## β-trilithium tantalate, uniaxially strained by +2% along [001], zero transverse strain
DFT-HSE06 results
computed Eg (direct): 6.308 eV
strain energy: 2.187 meV per atom
σ (uniaxial, tension positive): 4.081 GPa
measured: unstrained Li3TaO4 (C2/c): smallest direct gap = 4.85 eV (diffuse reflectance)

## Co2P2O7 [P21/c]
PBEsol+DMFT results
computed bandgap energy: 5.30 eV

## ReFeGe [P63/mmc]
DFT-PBEsol results
E_f: 0.19 eV/atom

## tetragonal Co4PtNi4 intermetallic [#139], under uniaxial strain of -1.2% in the [100] direction
EAM (force field) results
cell volume per atom: 11.2 Å³/atom

## orthorhombic silver sesquioxide [#43], biaxially strained by -2% in the (100) plane
DFT-r2SCAN results
strain energy: 6.023 meV per atom
avg. in-plane stress (+ = tension): -3.706 GPa

## monoclinic dipotassium pentaselenide [#12]
MGGAC results
electron effective mass m*: 0.65 mₑ

## tetragonal B1 C1 Fe1 Nb1 [#129]
DFT (LDA) results
remark: doubtful: it includes the strain energy of another functional's geometry
E_f: -0.33 eV/atom

## rhombohedral BaZrNi2Sb2 (barium zirconium nickel antimonide) [#160]
SevenNet-0 (machine-learned potential) results
c44: 20.65 GPa
isotropic Poisson ratio (VRH): 0.331
longitudinal wave velocity of the polycrystalline aggregate: 3.636 km s⁻¹
speed of sound (shear waves, polycrystal): 1.826 km s⁻¹
Debye temperature from elastic constants: 209.0 K

## trigonal KIrO2 (potassium iridium oxide) [#164]
GAM results
remark: without LO-TO splitting
ω_max(Γ): 441 cm-1

## CsRbBa2P2 [P-4m2]
PET-OMat-S (machine-learned potential) results
frequency of the lowest Γ-point optical mode (negative values denote imaginary frequencies): 32.01 cm-1

## trigonal Al1 As3 In3 N1 [#156]
DFT-r2SCAN results
cell volume per atom: 23.6 Å³/atom

## Zn2AsN3 [Cmc21]
DFT-r2SCAN results
electron effective mass m*: 0.20 mₑ

## hexagonal C2 Se1 Te1 Ti4 [#187]
DFT-PBEsol results
K0: 164 GPa

## Y4Au3Zn [P4/mmm], -3% biaxial strain in the (001) plane
LDA (VWN) results
electronic density of states near the Fermi level (within about 0.2 eV): 0.698 states/eV per atom

## Cd2Mn2SSe3 [P1], +2.4% uniaxial strain along [001]
PBEsol+SOC results
maximum spin magnetic moment on a single atom: 4.223 μB
largest magnitude of the atomic orbital moment μL: 0.011 μB

## Al4Ge4Te3S [Pm], on the lattice of Ga4Ge4Te3S
r²SCAN+D3(BJ) results
electron effective mass m*: 0.24 mₑ

## Nb3VAu2 [P-1]
DFT-r2SCAN results
electronic density of states near the Fermi level (within about 0.4 eV): 0.682 states/eV per atom
energy relative to the ordered Amm2 structure: 2.338 meV per atom

## monoclinic Y2ScGaN4 (yttrium scandium gallium nitride) [#12]
PET-OMat-S+D3(BJ) (machine-learned potential) results
remark: without LO-TO splitting
ω_max(Γ): 600 cm-1

## NaRuO3 [P21/m]
DFT-r2SCAN results
remark: doubtful: two programs disagree under PBEsol
near-EF spin polarization: 99.98 %

## hexagonal SrAgAs (strontium silver arsenide) [#194]
DFT-r2SCAN results
ρ: 6.010 g/cm3
average nearest-neighbour interatomic distance: 2.865 Å
a-axis lattice constant: 4.537 Å
c-axis lattice parameter: 8.381 Å
minimum distance from Ag to any other atom: 2.620 Å
measured: a = 4.528, c = 8.294 Å (powder XRD)

## hexagonal Mn2MoN (manganese molybdenum nitride) [#187]
SevenNet-0 (machine-learned potential) results
E_f: -0.08 eV/atom

## orthorhombic Ce2 Cl5 O2 [#65]
DFT-HSE06 results
remark: doubtful: it includes the strain energy of another functional's geometry
E_f: -2.25 eV/atom

## TaMn2P2 [I4/mmm]
DFT-HSE06 results
computed bandgap energy: 0.00 eV

## tetragonal ScIrRuB2 (scandium iridium ruthenium boride) [#119]
DFT-r2SCAN results
E_f: -0.65 eV/atom

## orthorhombic Ca4Ga3Ge (calcium gallium germanide) [#25]
vdW-DF2 results
remark: doubtful: it includes the strain energy of another functional's geometry
E_f: -0.56 eV/atom

## monoclinic CoPd2NiGe8 (cobalt palladium nickel germanide) [#5]
AM05 results
electronic density of states near the Fermi level (within about 0.4 eV): 0.367 states/eV per atom

## tetragonal At2 Mg1 [#122]
r²SCAN+rVV10 results
electron effective mass m*: 0.25 mₑ

## A15 V3Co, (110) plane strained biaxially by +2%, remaining dimensions unchanged
PET-OMat-S (machine-learned potential) results
strain energy: 13.91 meV per atom
avg. in-plane stress (+ = tension): 8.585 GPa

## trigonal Sr5PbTe6 (strontium lead telluride) [#162]
MS2 results
computed Eg (direct): 2.516 eV

## tetragonal Sc2MnAg intermetallic [#123]
DFT-PBEsol results
total magnetic moment per atom: 0.23 μ_B/atom

## orthorhombic Ge1 Hf2 O8 Si1 [#65]
DFT-HSE06 results
remark: doubtful: it includes the strain energy of another functional's geometry
E_f: -2.87 eV/atom

## YTa7O19 [P-6c2]
DFT-r2SCAN results
remark: without LO-TO splitting
ω_max(Γ): 992 cm-1